DFT results

Crystal	Symmetry	Case	Theory	Result	expt.
orthorhombic BeLi2SiTe4	#40	-	PBEsol	atomic volume 27.0 Å^3/atom	-
hexagonal GaInHf4N2	#187	-	MS1	mean density of states in a window of roughly ±0.2 eV centred on EF 0.296 states/eV per atom	-
monoclinic benzene (C6H6)	P21/c	at 0.5 GPa	r²SCAN+D3(BJ)	atomic volume 8.7 Å^3/atom	C6H6 (P21/c) at ambient pressure: volume = 8.58 Å³/atom (296 K, diffraction)
rhombohedral Al6Si5	#167	on the lattice of Al6Ge5	PBEsol	C13 33.04 GPa; C33 146.2 GPa; C44 39.32 GPa; Hill-averaged Poisson ratio 0.231; polycrystalline longitudinal sound velocity 7.308 km/s; polycrystalline transverse sound velocity 4.320 km/s	-